La7Mo7O30 (space group R-3) by r²SCAN+U -> net moment 0.07 μB per atom
cobalt gallium germanide Co2GaGe (space group Fm-3m, no. 225) by DFT (r2SCAN) -> net moment 0.36 μB per atom
NaEuGeO4 (space group Pnma) by DFT (r2SCAN) -> net moment 0.86 μB per atom
strontium lanthanum indium selenide Sr2LaInSe4 (space group P2/m, no. 10) by r²SCAN+rVV10 -> energy of formation -1.91 eV per atom
rubidium gadolinium oxide Rb5GdO4 (space group Pmmn, no. 59) by r²SCAN+rVV10 shifted to the HSE06 gap -> refractive index at 589 nm (along a) 1.76, refractive index at 589 nm (along b) 1.76, refractive index at 589 nm (along c) 1.73
ytterbium silver silicide YbAgSi (space group P-62m, no. 189) by DFT (r2SCAN) -> mean interband ε2 from 800 to 2500 nm 20
Sr2B2O5 (space group P-1, no. 2) by DFT (r2SCAN) -> bulk modulus 72 GPa
strontium zinc phosphide SrZn2P2 (space group I4/mmm, no. 139) by DFT (r2SCAN) -> calculated band gap 0.52 eV [observed: SrZn2P2 (P-3m1): optical gap 1.7 eV (an indirect gap, at an unstated temperature, from a diffuse-reflectance Tauc plot, on a powder)]
intermetallic Mg8CuZn2 (space group C2/m, no. 12) by DFT (r2SCAN) -> volume 19.4 Å³ per atom
intermetallic YAgAu2Al2 (space group P-3m1, no. 164) by DFT (r2SCAN) -> colour CIELAB (L*) 80, colour CIELAB (a*) 8, colour CIELAB (b*) 9, colour CIELAB (C*) 12
AuAs3Te4 (space group I4/mmm) by hybrid DFT (HSE06) -> calculated band gap with spin-orbit coupling 0.00 eV
intermetallic Mg2Pd3Ag3 (space group Pmmm, no. 47) by DFT (r2SCAN) -> energy of formation -0.39 eV per atom
KCmTe4 (space group P4/nbm, no. 125) by r²SCAN+rVV10 shifted to the HSE06 gap -> refractive index at 589 nm (across c) 4.37, refractive index at 589 nm (along c) 2.55
BaLa4Co5O15 (space group P-1) by r²SCAN+U -> energy above hull 22 meV/atom, density 6.90 g/cm³
thallium vanadium fluoride TlVF2 (space group R-3m, no. 166) by hybrid DFT (HSE06) -> sizes of the largest moments within atomic spheres (V) 2.29 μB
chromium vanadium oxide CrVO4 (space group Pmn2_1, no. 31) by r²SCAN+U -> volume 9.9 Å³ per atom [observed: CrVO4 (Cmcm): volume 11.38 Å³/atom (diffraction)]